Simulation summary

formula  symmetry  system  theory  remark  result  observed
orthorhombic Zr₃Pd₄P₄  Immm  S dopant on a P site (S_P) (8-fold site), 1 in 12  HSE  -  D(E) averaged from about 0.4 eV below to about 0.4 eV above EF 0.291 states/eV per atom  -
orthorhombic lanthanum scandium oxide  -  Cd dopant on a Sc site (Cd_Sc), 1 in 8  MACE-MPA-0 (machine-learned potential)  -  substitution energy E_sub 6.83 eV  -
cubic Tl₂ReCl₆  Fm-3m  Pb dopant on a Tl site (Pb_Tl), 1 in 8  GGA-PBEsol  not the ground state; doubtful: the cell's symmetry or starting geometry may have kept it from a lower structure  calculated maximum gap around the Fermi energy 0.405 eV; calculated ε(lowest unoccupied) − ε(highest occupied) 0.000 eV  -
tetragonal Ti₂Ir₂In  P4/mbm  neutral vacant Ti site (Va_Ti), 30-atom cell  optB88-vdW  -  D(E) averaged from about 0.4 eV below to about 0.4 eV above EF 0.719 states/eV per atom  -
cubic ordered PtIn₀.₅Ga₁.₅  Pn-3m  -  PET-OMat-S (machine-learned potential)  -  volume 19.5 Å3/atom  -
MgTi5  P-6m2  neutral Ti vacancy (site 3 of 3), 24-atom cell, Ti-rich  PET-OMat-S (machine-learned potential)  -  E_f 1.73 eV  -
L12 TiRh₃  -  Lu dopant on a Ti site (Lu_Ti), 12.5% Lu  HSE12s  -  D(E) averaged from about 0.4 eV below to about 0.4 eV above EF 0.593 states/eV per atom  -
tetragonal Cd₂SnSiAs₄  I-42m  Ga dopant on a Cd site (Ga_Cd), 1 in 8  r²SCAN  -  D(E) averaged from about 0.4 eV below to about 0.4 eV above EF 0.135 states/eV per atom  -
monoclinic sodium orthothioborate (Na₃BS₃)  C2/c  neutral vacant B site (Va_B), 28-atom cell, from the pure elements  GGA-PBEsol  -  E_f 2.63 eV  -
cubic Fe₁₃Ge₃  Pm-3m  -  GGA-PBEsol  -  volume 11.2 Å3/atom  -
orthorhombic SrLaAg₁₀  Pmmm  neutral interstitial La (Laᵢ), 24-atom cell  HSE  -  D(E) averaged from about 0.4 eV below to about 0.4 eV above EF 0.473 states/eV per atom  -
V5S8  C2/m  Ga substituting for S (site 2 of 3), 12.5% Ga  r²SCAN  doubtful  D(E) averaged from about 0.4 eV below to about 0.4 eV above EF 0.353 states/eV per atom; M_tot per cell 0.023 Bohr magnetons; largest local magnetic moment (spin contribution) 1.902 Bohr magnetons  -
rhombohedral KInH  R-3m  (11-20) facet, 5.1 Å film  HSE  -  electron affinity χ 2.04 eV  -
Mo  Pm-3n  (001) surface, 8.1 Å film  GGA-PBEsol  doubtful  D(E) averaged from about 0.2 eV below to about 0.2 eV above EF 0.895 states/eV per atom  -
α-trisilicon tetranitride  -  -  DSH  -  calculated maximum gap around the Fermi energy 7.297 eV; calculated ε(lowest unoccupied) − ε(highest occupied) 7.297 eV  optical gap 5.6 eV (powder, diffuse reflectance edge)
Ir₂In₃  -  (0001) film, about 11 Å thick, with Zn for the outermost In  optB88-vdW  -  work function Φ 4.59 eV  -
tetragonal CuAl₃As₂Se₂  P-4m2  P dopant on an As site (P_As), 1 in 8  MACE-MPA-0 (machine-learned potential)  -  substitution energy E_sub -0.27 eV  -
tetragonal Fr₃LuF₆  I4/m  neutral vacant Fr site (Va_Fr) (8-fold site), 30-atom cell  r2SCAN+D3(BJ)  -  calculated maximum gap around the Fermi energy 6.095 eV; calculated ε(lowest unoccupied) − ε(highest occupied) 0.000 eV  -
W2SeTe3  P-6m2  Bi substituting for W (site 1 of 3), 1 in 12  r2SCAN+rVV10  doubtful: the moment doesn't fit the electron count, so bands are partly filled on this k-mesh  calculated ε(lowest unoccupied) − ε(highest occupied) 0.000 eV  -
trigonal LiBaInCl₆  P312  -  TPSSh  -  calculated maximum gap around the Fermi energy 4.896 eV; calculated ε(lowest unoccupied) − ε(highest occupied) 4.896 eV  -
tetragonal YCuAs₂  I4/mmm  -  GGA-PBEsol  -  bulk elastic modulus 100 GPa  -
ZrIrPtZn  I-4m2  Nb substituting for Zr, 1 in 8  r²SCAN  -  D(E) averaged from about 0.4 eV below to about 0.4 eV above EF 0.310 states/eV per atom  -
monoclinic ordered Al₂Se₁.₅S₁.₅  Cm  -  rVV10  -  formation energy per atom -1.00 eV atom⁻¹  -
RbKCdO2  I4mm  (110) surface, 8.5 Å film  SOGGA  -  calculated lowest direct band-gap energy E_dir 1.755 eV  -